{"compound": "Li3Ni3AgO8", "space_group": "R-3m", "method": "GGA-PBEsol", "ΔH_f [eV/atom]": -1.01}
{"compound": "CdZnTe2", "space_group": "P-4m2", "method": "bond-order (force field)", "volume [Å³/atom]": 30.6}
{"compound": "In2Ga2As3Sb", "space_group": "Cm", "system": "-3% biaxial strain in the (001) plane", "method": "PET-OMAD-S (machine-learned potential)", "volume [Å³/atom]": 25.9}
{"compound": "SrMn2BiO6", "space_group": "I4mm", "system": "no spin", "method": "GGA-PBEsol", "volume [Å³/atom]": 10.9}
{"compound": "Zn6Te5O", "space_group": "P31m", "method": "MACE-MPA-0 (machine-learned potential)", "VRH shear modulus G [GPa]": 21.08, "E_Hill [GPa]": 55.50, "elastic modulus C11 [GPa]": 79.56, "elastic modulus C12 [GPa]": 39.87, "elastic modulus C13 [GPa]": 28.34, "elastic modulus C33 [GPa]": 100.9}
{"compound": "Ti3CN2", "space_group": "Fmmm", "method": "PET-OMat-S (machine-learned potential)", "energy difference ΔE with respect to the Cmmm ordered configuration [meV atom⁻¹]": 0.535}
{"compound": "NiWO4", "space_group": "P2/c", "system": "+1.5% biaxial strain in the (001) plane", "method": "r²SCAN", "effective mass of electrons [m_e]": 1.11}
{"compound": "MnPdCoPt5", "space_group": "Pmm2", "method": "LAK", "DOS near E_F (about ±0.2 eV) [states/eV per atom]": 0.586, "spin polarisation in the vicinity of the Fermi level [%]": 7.64, "largest local spin magnetic moment μ_spin [μB]": 3.941}
{"compound": "NbTe2", "system": "2D slab", "method": "GGA-PBE", "work function [eV]": 5.01}
{"compound": "PtSn4", "space_group": "Ccce", "system": "+1.5% biaxial strain in the (001) plane", "method": "rev-vdW-DF2", "remark": "doubtful", "DOS near E_F (about ±0.2 eV) [states/eV per atom]": 0.379, "elastic strain energy [meV atom⁻¹]": 3.609}
{"compound": "LaAlO3", "space_group": "Imma", "method": "GGA-PBEsol", "remark": "doubtful", "direction-averaged hole mass m_h (harmonic mean) [m_e]": 1.543}
{"compound": "CdPTe3", "space_group": "C2/m", "system": "ε_biax = +3.6% in the (001) plane", "method": "PBE+D3(BJ)", "remark": "doubtful: the gap is so narrow that the bands may be inverted", "effective mass of electrons [m_e]": 0.12}
{"compound": "gray antimony (Sb)", "system": "ε_biax = -1% in the (0001) plane", "method": "GGA-PBE", "volume [Å³/atom]": 31.6, "lab value": "unstrained Sb (R-3m): volume 30.20 Å³/atom (diffraction)"}
{"compound": "spinel LiV2O4", "system": "starting from the Fd-3m phase", "method": "r²SCAN", "DOS near E_F (about ±0.4 eV) [states/eV per atom]": 0.346, "spin polarisation in the vicinity of the Fermi level [%]": 95.51, "largest local spin magnetic moment μ_spin [μB]": 1.424}
{"compound": "PdNiGe2", "space_group": "P21/m", "method": "PET-OMat-S (machine-learned potential)", "VRH shear modulus G [GPa]": 44.64, "E_Hill [GPa]": 119.6}
{"compound": "CsMnMo2O8", "space_group": "P-1", "method": "PBE+U", "largest local spin magnetic moment μ_spin [μB]": 3.830}
{"compound": "TiMoN2", "space_group": "Cc", "method": "GGA-PBEsol", "ΔH_f [eV/atom]": -1.21}
{"compound": "FeB-type TiSi", "space_group": "Pnma", "system": "-2.4% axial strain in the [010] direction", "method": "DFT-LDA", "DOS near E_F (about ±0.2 eV) [states/eV per atom]": 0.348}
{"compound": "ordered Na0.5Li0.5NiO2", "space_group": "C2/m", "system": "ε_biax = -2% in the (001) plane", "method": "GGA-PBE", "maximum distance from Li to its first-shell neighbors [angstrom]": 2.250, "out-of-plane strain ε_⊥ for the (001) orientation [%]": 2.013}
{"compound": "AgAu2In3", "space_group": "P3m1", "method": "r²SCAN", "DOS near E_F (about ±0.2 eV) [states/eV per atom]": 0.398}
{"compound": "Fe2CoNi", "space_group": "P2/m", "system": "+2% uniaxial strain along [010]", "method": "r²SCAN", "DOS near E_F (about ±0.2 eV) [states/eV per atom]": 0.671, "mean Fermi velocity ⟨v_F⟩ [10⁵ m/s]": 3.806, "spin polarisation in the vicinity of the Fermi level [%]": -62.17, "largest local spin magnetic moment μ_spin [μB]": 2.800}
{"compound": "In10GaPb", "space_group": "C2", "method": "PET-OMAD-S (machine-learned potential)", "frequency of the lowest Γ-point optical mode (negative values denote imaginary frequencies) [cm-1]": 25.20}
{"compound": "4H-SiC", "system": "+2.4% axial strain in the [1-100] direction", "method": "GGA-PBEsol", "volume [Å³/atom]": 10.6, "lab value": "unstrained SiC (24-layer polytype, R3m): volume 10.37 Å³/atom (diffraction)"}
{"compound": "WMoO4", "space_group": "P-6m2", "method": "vdW-DF-C09", "volume [Å³/atom]": 11.3}
{"compound": "PbHgF3", "space_group": "R3c", "method": "PET-MAD-S 1.6 (machine-learned potential)", "VRH shear modulus G [GPa]": 9.93, "E_Hill [GPa]": 27.74, "elastic modulus C11 [GPa]": 76.23, "elastic modulus C12 [GPa]": 59.58, "elastic modulus C13 [GPa]": 30.76, "elastic modulus C33 [GPa]": 44.92}
{"compound": "NbZr2O6", "space_group": "P-3m1", "system": "+1% biaxial strain in (11-20), no Poisson relaxation", "method": "GGA-PBE", "avg. NN distance r_NN [angstrom]": 2.195, "smallest first-neighbour distance of zirconium [angstrom]": 2.215, "maximum distance from Zr to its first-shell neighbors [angstrom]": 2.256}
{"compound": "Li2MoFe3O8", "space_group": "Cmc21", "method": "PBE+U", "volume [Å³/atom]": 10.7}
{"compound": "ordered Sn0.5Si0.5O2", "space_group": "P2", "method": "SevenNet-0+D3(BJ) (machine-learned potential)", "frequency of the lowest Γ-point optical mode (negative values denote imaginary frequencies) [cm-1]": 37.85}
{"compound": "B1 LiCl", "method": "PBE0", "calculated band gap [eV]": 8.55, "lab value": "band gap 9.5 eV (approximate, exciton absorption not clearly separated, optical absorption)"}
{"compound": "YScGaN3", "space_group": "Imm2", "system": "+3% biaxial strain in (001), no Poisson relaxation", "method": "GGA-PBEsol", "remark": "doubtful", "effective mass of electrons [m_e]": 0.36}
{"compound": "Fe2PtPdNi2", "space_group": "P2/m", "system": "+2.25% shear strain between [001] and [010]", "method": "LAK", "magnetic moment per atom [μB per atom]": 1.39}
{"compound": "ordered In0.25Ga0.25Al0.5Sb", "space_group": "P-4m2", "method": "GGA-PBE", "elastic modulus C33 [GPa]": 69.12, "elastic modulus C44 [GPa]": 32.63, "Hill-averaged Poisson ratio": 0.257, "Vickers hardness (empirical model) [GPa]": 3.941, "aggregate compressional wave velocity V_P [km s⁻¹]": 4.095, "shear sound speed (polycrystalline) [km s⁻¹]": 2.341}